DFT results

| crystal | space group | case | functional | remark | result | expt. |
|---|---|---|---|---|---|---|
| SrAl2PbO6 | P4/mmm | - | rSCAN | - | density of states N(E) averaged over approximately EF ± 0.2 eV 0.521 states/eV per atom | - |
| cubic perovskite calcium metastannate | - | - | PET-MAD-S 1.6 (machine-learned potential) | - | volume per atom 13.0 A^3/atom | volume 10.97 Å³/atom (diffraction) |
| W3Pd8Ni12Si6 | Fm-3m | - | DFT (PBE) | - | total magnetic moment per atom 0.00 μB/atom | - |
| Hf4SiZn | I422 | - | DFT (PBE) | - | lattice parameter a 6.616 Å; c lattice constant 5.258 Å; density 11.65 g/cm^3; mean NN distance 2.761 Å; smallest first-neighbour distance of zinc 2.629 Å; longest center-to-vertex distance in the Zn coordination polyhedron 2.827 Å | - |
| Si2C | P3m1 | at 6 GPa | DFT (PBEsol) | - | density of states N(E) averaged over approximately EF ± 0.4 eV 0.151 states/eV per atom | - |
| AsBaLi | P-6m2 | biaxial ε∥ = +1.2%, (0001) plane | r2SCAN meta-GGA | doubtful | lowest zone-center optical phonon frequency (negative if imaginary) 79.78 cm-1 | - |
| ScPb2TaO6 | P4/mmm | started as P4/mmm | SevenNet-l3i5 (machine-learned potential) | - | formation energy from the elements -2.33 eV/atom | - |
| Pb2Se3Sn | P-3m1 | - | SevenNet-0 (machine-learned potential) | - | Voigt–Reuss–Hill shear modulus 18.41 GPa; Young's modulus (Voigt–Reuss–Hill average) 48.23 GPa; C11 66.73 GPa; C12 25.28 GPa; C13 35.69 GPa; C33 53.57 GPa | - |
| Ca2Ni2O7Si | P-42_1m | - | PBE+U | - | volume per atom 13.0 A^3/atom | - |
| lithium aluminum disulfide (LiAlS2) | P3m1 | +3% biaxial (0001) strain at constant perpendicular cell length | WC | - | lowest zone-center optical phonon frequency (negative if imaginary) 89.35 cm-1 | - |
| barium nickel tungstate (Ba2NiWO6) | Fm-3m | +6.75% [110]/[001] shear strain | DFT (PBEsol) | - | max. atomic spin moment ms 1.588 μB; total energy per atom referenced to zero strain 15.98 meV per atom; shear stress 5.879 GPa | unstrained Ba2NiWO6 (perovskite, Fm-3m): ordered moment 2.3 μB (for Ni, neutron diffraction) |
| calcium dioxide (CaO2) | I4/mmm | - | r2SCAN meta-GGA | - | density 3.308 g/cm^3; mean NN distance 1.817 Å; lattice parameter a 3.282 Å; c lattice constant 6.718 Å; ⟨d⟩ from the Ca site to its 10 NNs 2.473 Å | density 3.23 g/cm³, a = 3.54, c = 5.91 Å (C11) |
| GeSi7 | P-43m | - | PET-OMat-S (machine-learned potential) | - | volume per atom 20.8 A^3/atom | - |
| Cs2FI | R-3m | - | PET-MAD-S 1.6 (machine-learned potential) | - | C44 11.64 GPa | - |
| P7Pt4Sb | R3 | - | DFT (PBEsol) | - | formation energy from the elements -0.67 eV/atom | - |
| CdMnO2 | R-3m | - | DFT (PBE) | not the ground state | lattice parameter a 3.264 Å; c lattice constant 16.11 Å; density 6.684 g/cm^3; mean NN distance 2.273 Å; smallest first-neighbour distance of manganese 2.230 Å; longest center-to-vertex distance in the Mn coordination polyhedron 2.230 Å | - |